{"formula": "ZrO2", "sg": "Pca2_1", "xc": "PBE", "volume per atom [Å³/atom]": 12, "measured": "volume 11.28 Å³/atom (diffraction)"}
{"formula": "ordered Mg0.5Zn0.5SnO3", "sg": "R3", "xc": "SevenNet-0 (machine-learned potential)", "volume per atom [Å³/atom]": 12}